LiCa$_2$AgF$_6$ (space group R3, rhombohedral) / GGA-PBEsol / static dielectric constant 10.7
In2TaNbO8 (space group P2), -1.5% biaxial strain in the (010) plane / r²SCAN / energy relative to the unstrained cell 5.159 meV/atom / mean in-plane stress, positive in tension -4.569 GPa
BeCuGaTe$_3$ (space group Cm, monoclinic) / PBEsol+D3(BJ) / computed band gap 0.41 eV
Ti$_2$Co$_3$Al (space group R$\bar{3}$m, rhombohedral) / PET-OMat-S (machine-learned potential) / volume 12.9 Å³/atom
ZrTiRu (space group I4mm, tetragonal) / GGA-PBEsol / volume 16.6 Å³/atom
K2HfTeO6 (space group Fm-3m) / GGA-PBEsol / volume 12.8 Å³/atom
HfZrO$_4$ (space group Cmmm, orthorhombic), +1.5% biaxial strain in the (100) plane, other dimensions held / HSE06 / computed band gap 5.10 eV
InGaY$_2$N$_4$ (space group R3m, rhombohedral) / r²SCAN / electron effective mass 0.16 m_e
Hf$_2$MnFeRu$_4$ (space group I4/mmm, tetragonal) / HSE06 / density of states within about 0.2 eV of the Fermi level 0.388 states/eV per atom / spin polarisation near the Fermi level 56.81 % / largest spin moment on one atom 4.090 μB
Hf$_2$N$_2$Se (space group P6$_3$/mmc, hexagonal), -0.75% biaxial strain in the (0001) plane / PET-OMat-S (machine-learned potential) / volume 14.9 Å³/atom
LaHf$_2$Cu$_3$In$_6$ (space group C2/m, monoclinic) / r²SCAN / density of states within about 0.4 eV of the Fermi level 0.442 states/eV per atom
SrTeF6 (space group Fm-3m) / GGA-PBEsol / mean electronic relative permittivity 2.136 / long-wavelength refractive index (mean over directions) 1.461 / birefringence (extraordinary less ordinary index) 0.000
Ta$_2$CrIr (space group P4/mmm, tetragonal) / optB88-vdW / volume 15.5 Å³/atom
LaHfNO$_2$ (space group I2$_1$2$_1$2$_1$, orthorhombic) / GGA-PBEsol / volume 13.7 Å³/atom
Ir$_2$NiGa (space group P4/mmm, tetragonal) / PET-OMat-S (machine-learned potential) (remark: without LO-TO splitting) / highest zone-center phonon 244 cm-1
CaRu$_2$P$_2$ (space group I4/mmm, tetragonal) / GGA-PBEsol (remark: without LO-TO splitting) / highest zone-center phonon 395 cm-1
η-Mn$_3$N$_2$, -1.5% biaxial strain in the (001) plane / AM05 / density of states within about 0.4 eV of the Fermi level 0.552 states/eV per atom / largest spin moment on one atom 3.038 μB [observed: unstrained Mn3N2 (I4/mmm): ordered moment = 3.4 μB (for Mn, 11 K, neutron powder diffraction)]
Ge$_5$S$_3$Te$_2$ (space group C2/m, monoclinic) / HSE06 / computed smallest direct gap 0.630 eV
TaZrC (space group P31m) / GGA-PBEsol (remark: without LO-TO splitting) / highest zone-center phonon 629 cm-1
8H-SiC (space group P6$_3$mc, hexagonal), +3% uniaxial strain along [1-100], other dimensions held / r2SCAN+D3(BJ)-ATM / static dielectric constant 10.0 [observed: unstrained SiC (4H, P63mc): static permittivity = 10 (300 K)]
ReCrB2 (space group Amm2) / HSE06 / formation energy -0.11 eV/atom
HfSn$_2$O$_6$ (space group P$\bar{3}$1m, trigonal) / r²SCAN / volume 12.1 Å³/atom
Fe$_7$Pd (space group Im$\bar{3}$m, cubic) / HSE06 (remark: without LO-TO splitting) / highest zone-center phonon 284 cm-1
infinite-layer CaCuO$_2$, -0.8% biaxial strain in the (110) plane / PET-OMat-S (machine-learned potential) / energy relative to the unstrained cell 1.290 meV/atom / mean in-plane stress, positive in tension -2.182 GPa
HfO2 (space group P42/nmc), +2% uniaxial strain along [110], other dimensions held / HSE06+BSE / refractive index at 589 nm with excitons 2.250 [observed: unstrained HfO2 (phase not stated): refractive index = 2.08 (at 480 nm)]
Sc3In2Al (space group P4/mmm) / r2SCAN+SOC / computed band gap 0.00 eV
Be$_3$Zn$_3$S$_4$Te$_2$ (space group P3m1, trigonal) / r²SCAN (remark: without LO-TO splitting) / highest zone-center phonon 612 cm-1
AuBi (space group Cmcm) / r²SCAN / density of states within about 0.2 eV of the Fermi level 0.439 states/eV per atom / mean Fermi velocity 8.025 10⁵ m/s
CaSnSeTe (space group Pmm2, orthorhombic) / GGA-PBEsol / volume 29.0 Å³/atom
InTaF$_6$ (space group Fm$\bar{3}$m, cubic) / LDA / volume 23.6 Å³/atom
CaAs2O6 (space group P-31m) / SCAN0 / computed smallest direct gap 7.005 eV
LiFeO6Cl (space group P312) / LDA+U / magnetic moment 0.22 μB/atom